First-principles data

## scandium gold oxide ScAuO2 (space group P6_3/mmc), lattice fixed to that of ScAgO2
HSE06 results
theoretical E_gap: 2.97 eV

## CuAu-ordered InGaP2 (space group P-4m2)
LDA results
V/N: 22.4 Å³/atom

## β′-CdAg, lattice fixed to that of MgAg
PBE results
compression modulus: 94 GPa

## Ti2CN (space group P4/mmm)
PBE results
V/N: 9.8 Å³/atom

## Ag
r²SCAN results
electron-phonon resistivity at 300 K: 1.8 μΩ cm
lab value: resistivity = 1.59 μΩ cm (cubic, 293 K)

## tantalum zirconium titanium nitride TaZr2TiN4 (space group P4/mmm)
r²SCAN results
softest optical mode frequency at q = 0 (negative if unstable): 126.6 cm^-1

## cesium mercury oxide Cs2HgO2 (space group I4/mmm)
PBE results
ΔEf: -1.03 eV per atom

## yttrium scandium aluminum nitride YScAl2N4 (space group R-3m)
PBEsol results
ΔEf: -1.51 eV per atom

## tetragonal rutile SnO2, -0.5% biaxial strain parallel to (001)
PBEsol results
compression modulus: 199 GPa
lab value: unstrained SnO2 (P42/mnm): bulk modulus = 205 GPa

## BN (space group P-6m2), -3% biaxial strain in the (0001) plane
GW (G0W0@PBE) results
theoretical E_gap: 6.20 eV
lab value: unstrained BN (P-6m2): optical gap = 6.04 eV (deep-UV cryogenic micro-photoluminescence of the exciton)

## AuCu3-type YIn3, under biaxial strain of +1% in the (001) plane, other dimensions fixed
LDA results
theoretical E_gap: 0.00 eV
lab value: unstrained YIn3 (L1_2, Pm-3m): band gap = 0 eV (a metal, no gap)

## Zn3STe2 (space group I-4m2)
Stillinger-Weber (force field) results
V/N: 25.5 Å³/atom

## cesium bismuth selenide CsBiSe2 (space group R-3m)
HSE06 results
theoretical E_gap: 1.58 eV

## ZnSiN2 (space group R3m)
PBEsol results
theoretical E_gap: 0.73 eV

## Al3Cu intermetallic (space group Pm-3m)
PBE results
electronic density of states near the Fermi level (within about 0.4 eV): 0.347 states/eV per atom

## NbTaMo (space group I4mm), on the lattice of NbWMo
RPBE results
electronic density of states near the Fermi level (within about 0.2 eV): 0.901 states/eV per atom
average Fermi velocity: 5.220 10⁵ m/s

## CrB-type CaSi, +0.8% biaxial strain parallel to (001)
PBEsol results
softest optical mode frequency at q = 0 (negative if unstable): 145.6 cm^-1
electron-phonon coupling parameter: 0.266
electron mean free path (EMFP) at 300 K: 8.344 nm

## zinc-blende AlAs (space group F-43m)
PBE+D4 results
harmonic average of the effective mass of holes over crystal directions: 0.241 mₑ

## LaGa2 intermetallic (space group P6/mmm), lattice fixed to that of YGa2
PBE results
theoretical E_gap: 0.00 eV

## zinc-blende AlP (space group F-43m), +0.8% biaxial strain parallel to (110)
LDA results
V/N: 20.2 Å³/atom

## sodium indium oxide NaInO2 (space group R-3m), under uniaxial strain of +0.5% in the [0001] direction
LDA results
electron effective mass: 0.28 mₑ

## ordered BaTe0.75S0.25 (space group Pm-3m)
PBEsol results
Voigt–Reuss–Hill shear modulus: 19.32 GPa
Hill-averaged Young's modulus: 48.83 GPa
highest phonon frequency at q = 0 for the cell used in the calculation: 119.1 cm^-1
ΔE_mix vs. Fm-3m BaS and Fm-3m BaTe: 61.00 meV/atom
Voigt-Reuss-Hill Poisson ratio ν_VRH: 0.264
speed of sound (longitudinal, polycrystalline): 3.452 km s⁻¹

## diamond (C), +1% biaxial strain parallel to (001)
PBE results
V/N: 5.8 Å³/atom
lab value: unstrained C (Fd-3m): volume = 5.67 Å³/atom (303 K, diffraction)

## rhombohedral MoB2, +1.5% biaxial strain parallel to (0001)
PBE results
theoretical E_gap: 0.00 eV
lab value: unstrained MoB2 (phase not stated): band gap = 0 eV (a metal, no gap)

## Pd3Cu3Sn2 intermetallic (space group P-6m2)
PBEsol results
softest optical mode frequency at q = 0 (negative if unstable): 61.23 cm^-1
phonon resistivity ρph perpendicular to c at T = 300 K: 18.76 μΩ cm
300 K lattice-scattering resistivity along c: 9.841 μΩ cm
electron-phonon coupling parameter: 0.344
electron mean free path (EMFP) at 300 K: 8.412 nm

## MgSiO3 (space group R-3c)
MACE-MPA-0+D3(BJ) (machine-learned potential) results
compression modulus: 107 GPa
lab value: MgSiO3 (perovskite, Pnma): bulk modulus = 260 GPa (isothermal, approximate value)

## MgAgSb (space group F-43m)
PBEsol results
elastic stiffness coefficient c44: 35.03 GPa
Voigt-Reuss-Hill Poisson ratio ν_VRH: 0.349
speed of sound (longitudinal, polycrystalline): 3.957 km s⁻¹
isotropic aggregate VS: 1.904 km s⁻¹
Debye temperature ΘD from the average sound velocity: 225.4 K
lab value: MgAgSb (I-4c2): transverse speed of sound = 1.715 km/s; MgAgSb (phase not stated): longitudinal speed of sound = 3708 m/s (polycrystal)

## HfO2 (space group I41/amd), on the lattice of TiO2
GW (G0W0@PBE) results
theoretical E_gap: 6.31 eV
lab value: unstrained HfO2 (amorphous): band gap = 5.7 eV (electron energy loss spectroscopy)

## HgTe (space group F-43m)
PBEsol results
remark: doubtful
isotropically averaged linear thermal expansion coefficient (TEC) at 300 K: 5.691 ppm/°C
lab value: linear thermal expansion coefficient = 4.6 10⁻⁶/K (300 K)

## CrB-type NbB, under uniaxial strain of +0.5% in the [010] direction
PBEsol results
remark: without LO-TO splitting
highest-frequency Γ mode without LO–TO splitting: 625 cm^-1

## ordered Ga0.5Al0.5Sb (space group P3m1)
HSE06@PBE results
theoretical direct gap Eg,dir: 0.729 eV

## TaGaN2 (space group P3m1)
MACE-MPA-0 (machine-learned potential) results
softest optical mode frequency at q = 0 (negative if unstable): 104.2 cm^-1